WPt5Zn4 in P4/mmm, #123, (110)-oriented surface, film thickness 7.9 Å
functional: OFR2
vacuum work function: 4.76 eV

Sr2Ag in Pnma, #62, (100)-oriented surface, film thickness 8.8 Å
functional: HSE06 hybrid DFT
vacuum work function: 2.62 eV

CsNaPo in P4/nmm, #129, (100)-oriented surface, film thickness 8.0 Å
functional: DFT (PBEsol)
ionisation energy: 3.80 eV

TlCrO2Cl2 in Pmm2, #25
functional: rVV10
remark: without LO-TO splitting
ω_max(Γ): 574 cm^-1

Sc3Zr in P6_3/mmc, #194, (0001)-oriented surface, film thickness 10.1 Å
functional: r2SCAN meta-GGA
mean nearest-neighbor separation: 3.067 Å
separation of the film's two opposite outermost atomic planes: 7.585 Å
shortest nearest-neighbor distance: 3.054 Å

BaVSn2F8 in P-1
functional: DFT (PBEsol)
magnetic moment: 0.25 μB/atom

CrRu3 in Imm2, (100) surface, 5.3 Å film
functional: HSE06 hybrid DFT
electronic DOS in a window of about ±0.2 eV centered on the Fermi energy: 0.827 states/eV per atom

cubic antiperovskite Ca3GeO, Si dopant on an O site, 1/8 substitution
functional: HSE06 hybrid DFT
remark: doubtful: the moment doesn't fit the electron count, so bands are partly filled on this k-mesh
calculated largest gap near E_F: 0.272 eV
calculated HOMO-LUMO gap: 0.000 eV
total spin moment m_s of the cell: 1.25 μ_B
largest atomic spin magnetic moment: 0.327 μ_B
experimental value: Ca3GeO (Imma): optical gap 0.8 eV (from a Tauc plot for a direct gap, at room temperature, by diffuse reflectance, on a pressed powder)

AcAt3 in P6_3/m, #176, (0001)-oriented surface, film thickness 4.9 Å
functional: DFT (PBEsol)
surface energy per unit area: 0.14 J m-2

BNbO4 in F-43m, #216, (110)-oriented surface, film thickness 13.4 Å
functional: vdW-DF2
remark: doubtful: it includes the strain energy of another functional's geometry
surface energy per unit area: 1.69 J m-2

MgMn6P4 in P-6m2, neutral P vacancy (9-fold site), 33-atom cell, from the pure elements
functional: MACE-MPA-0 (machine-learned potential)
defect formation enthalpy ΔH_f: 3.35 eV

D019 Ti3In in P6_3/mmc, #194
functional: DFT-LDA
electronic DOS in a window of about ±0.4 eV centered on the Fermi energy: 1.326 states/eV per atom